[hybrid DFT (HSE06)] RuLaSr2O6 [C2/m, monoclinic]: calculated band gap = 2.53 eV
[hybrid DFT (HSE06)] Li6Br5Cl [C2/m, monoclinic]: calculated band gap = 6.28 eV
[DFT (r2SCAN)] Ga2Ba3Ge4O14 [P321, trigonal]: calculated band gap = 3.18 eV
[hybrid DFT (HSE06)] GdTlFr2F6 [Fm-3m, cubic]: calculated band gap = 5.80 eV
[GW (G0W0 from r2SCAN)] GaIn3N4 [Cm, monoclinic]: calculated band gap = 0.83 eV
[r2SCAN+rVV10] BiSBr (bismuth thiobromide) [Pnma, orthorhombic]: calculated band gap = 2.19 eV; vs experiment: band gap = 1.95 eV (experimental value quoted from Springer Materials)
[DFT (r2SCAN)] Au6PdCr2 [C2/m, monoclinic]: calculated band gap = 0.00 eV
[hybrid DFT (HSE06)] Cd2O3H3Cl [Pnma, orthorhombic]: calculated band gap = 3.77 eV
[r2SCAN+U] MnNiLiO4 [Imma, orthorhombic]: calculated band gap = 0.42 eV
[GW (G0W0 from HSE06)] TiS2 [P63/mmc]: calculated band gap = 0.82 eV; vs experiment: TiS2 (C6, P-3m1): optical gap = 0.7 eV (298 K, Ti1+xS2, x near 0)
[hybrid DFT (HSE06)] NpPaMnO6 [C2/c, monoclinic]: calculated band gap = 2.88 eV
[hybrid DFT (HSE06)] C7H9CuNO7P2 [P-1, triclinic]: calculated band gap = 3.58 eV
[hybrid DFT (HSE06)] SnMnSr2Cl8 [P2/m, monoclinic]: calculated band gap = 4.08 eV
[hybrid DFT (HSE06)] TlBa2Ca3Cu4O11 [Pmm2]: calculated band gap = 0.00 eV
[hybrid DFT (HSE06)] ZrMnTe3 [P21/m, monoclinic]: calculated band gap = 0.45 eV
[hybrid DFT (HSE06)] Co2Rh9Ir [P4/mmm]: calculated band gap = 0.00 eV